DFT results

## ZrC (zirconium monocarbide) (space group R3m)
DFT (PBEsol) results
energy relative to the P63mc (form 1) structure: 19.52 meV/atom

## Mg2Pb (space group Fm-3m), -1.5% uniaxial strain along [001]
EAM (force field) results
remark: without LO-TO splitting
highest zone-center phonon frequency: 162 cm⁻¹

## hexagonal close-packed lanthanum metal, +1.6% equibiaxial strain in (0001)
revPBE+D3(BJ) results
density of states within about 0.2 eV of the Fermi level: 1.802 states/eV per atom
mean Fermi velocity: 3.754 10⁵ m/s
mean in-plane stress, positive in tension: 0.760 GPa

## O6SnSr2Ti (space group P4/mmm)
BLYP results
calculated band gap: 1.9 eV

## GePd2Si (space group Pmn2_1)
r2SCAN meta-GGA results
lattice constant a: 3.463 Å
lattice constant b: 5.750 Å
lattice constant c: 6.213 Å
density: 8.418 g/cm³
mean distance to the nearest neighbour: 2.472 Å
shortest distance from Ge to its first shell of neighbours: 2.512 Å

## Al2GaInO6 (space group R3), external pressure of 6 GPa
DFT (PBE) results
volume: 10 Å³ per atom

## cubic perovskite BaRuO3 (space group Pm-3m), at 8 GPa
r2SCAN meta-GGA results
remark: doubtful
volume: 12 Å³ per atom
experiment: BaRuO3 (R-3m) at ambient pressure: volume = 13.78 Å³/atom (diffraction)

## GeIr3Pd3Si2 (space group P-6)
WC results
density of states within about 0.2 eV of the Fermi level: 0.663 states/eV per atom

## Mo2S7SeSn2 (space group Pm)
DFT (PBE) results
remark: doubtful: it includes the strain energy of another functional's geometry
formation energy: -0.3 eV per atom

## FeNi (space group P4/nmm), +2% equibiaxial strain in (110), other strain components zero
DFT (PBEsol) results
net magnetic moment: 1.6 μB per atom
experiment: unstrained FeNi (alloy, Fm-3m): saturation moment per atom = 1.64 μB (magnetic induction)

## BAs (boron monoarsenide) (space group P6_3/mmc)
DFT-LDA results
volume: 18 Å³ per atom
experiment: BAs (F-43m): volume = 13.63 Å³/atom (diffraction)

## Sn2Te3S (space group R-3m)
r2SCAN meta-GGA results
formation energy: -0.2 eV per atom

## Al2LaO6Y (space group Fm-3m)
DFT (PBEsol) results
elastic constant C44: 156.8 GPa
Poisson's ratio (Hill average): 0.223
longitudinal speed of sound in a polycrystal: 8.170 km/s
transverse speed of sound in a polycrystal: 4.878 km/s
elastic Debye temperature: 737.5 K

## rock salt lanthanum monoarsenide (space group Fm-3m), +4.5% equibiaxial strain in (001)
revPBE results
lowest optical phonon at the zone centre (negative if imaginary): 67.25 cm⁻¹

## Sb2Se2Te, 2D form, strained -1.5% along both in-plane axes
HSE06@PBE results
electron affinity: 4.3 eV

## Al3PAsSb (space group Imm2)
rev-vdW-DF2 results
hole mass (harmonic mean over directions): 0.239 m_e

## fluorite-type strontium difluoride
vdW-DF-C09 results
calculated smallest direct gap: 7.075 eV

## Ge4S2SeTe (space group Pmmm)
DFT (PBE) results
volume: 23 Å³ per atom

## CuSe (copper monoselenide) (space group F-43m)
SevenNet-0 (machine-learned potential) results
shear modulus (Hill average): 14.48 GPa
Young's modulus (Hill average): 40.69 GPa
elastic constant C11: 83.55 GPa
elastic constant C12: 65.52 GPa
elastic constant C44: 19.90 GPa
Poisson's ratio (Hill average): 0.405

## Co3Pd3Sb2 (space group P4mm)
DFT-LDA results
formation energy: -0.2 eV per atom

## Cd3S2Se2Sn (space group P3m1)
DFT (PBE) results
density: 4.766 g/cm³
mean distance to the nearest neighbour: 2.640 Å
lattice constant a: 4.272 Å
lattice constant c: 14.95 Å
mean distance from the Sn site to its 4 nearest neighbours: 2.930 Å

## GeO8Si3 (space group C2)
HSE03 results
calculated smallest direct gap: 6.106 eV

## Ba3ZrTi2O9 (space group Pmm2), at 16 GPa
PET-MAD-S 1.6 (machine-learned potential) results
volume: 12 Å³ per atom

## AlAsInP (space group Pmm2), +4.5% [100]/[001] shear strain
PET-MAD-S 1.6 (machine-learned potential) results
energy relative to the unstrained cell: 7.320 meV/atom
shear stress: 2.138 GPa